First-principles data

Compound  Symmetry  observed  Functional  Remark  Result
PdCrF6  No. 148  -  r2SCAN+U  -  largest atomic moment 2.28 μB; magnetisation 0.00 T
Fe5AlSi2  No. 166  -  DFT (r2SCAN)  -  largest atomic moment 2.73 μB; magnetisation 0.00 T; size of the spin polarisation at Fermi level 0.0 %; lead of parallel spins over the best other order -6.4 meV per magnetic atom
FeVO4  No. 82  FeVO4 (P-1): ordered moment 4.51 μB (for Fe, the largest of three sites, along the ellipse's major axis, at 2 K, by neutron diffraction)  r2SCAN+U  -  largest atomic moment 3.78 μB; magnetisation 0.00 T; lead of parallel spins over the best other order -19 meV per magnetic atom
Zn4FeScO7  No. 160  -  r2SCAN+U  -  largest atomic moment 3.77 μB; magnetisation 0.00 T; lead of parallel spins over the best other order -229 meV per magnetic atom
Ba4Fe4O9F2  No. 3  -  DFT (r2SCAN)  -  largest atomic moment 3.62 μB; magnetisation 0.00 T; lead of parallel spins over the best other order -370.7 meV per magnetic atom
MnFe2SiN4  C2  -  DFT (r2SCAN)  -  largest atomic moment 3.58 μB; magnetisation 0.00 T
Rh2ZrAl  No. 225  -  DFT (r2SCAN)  the magnetic order is undecided  largest atomic moment 0.11 μB; magnetisation 0.05 T; size of the spin polarisation at Fermi level 16 %; lead of parallel spins over the best other order 1 meV per magnetic atom
LiCaCrF6  No. 163  -  r2SCAN+U  the magnetic order is undecided  largest atomic moment 2.41 μB; magnetisation 0.32 T; lead of parallel spins over the best other order 0.0 meV per magnetic atom
CoThI5F  No. 1  -  r2SCAN+U  -  largest atomic moment 2.57 μB; magnetisation 0.00 T; lead of parallel spins over the best other order -1 meV per magnetic atom
AgMn2FeTe4  No. 115  -  DFT (r2SCAN)  -  largest atomic moment 4.26 μB; magnetisation 0.24 T; size of the spin polarisation at Fermi level 100 %; lead of parallel spins over the best other order -85.4 meV per magnetic atom
Cs4PbMnTe4  No. 23  -  DFT-PBE  -  largest atomic moment 4.23 μB; magnetisation 0.00 T; lead of parallel spins over the best other order -1 meV per magnetic atom
KAg2FeV2O8  No. 164  KAg2FeV2O8 (P-3): ordered moment 3 μB (for Fe, 1.5 K, neutron powder diffraction)  r2SCAN+rVV10  -  largest atomic moment 3.90 μB; magnetisation 0.00 T; lead of parallel spins over the best other order -3 meV per magnetic atom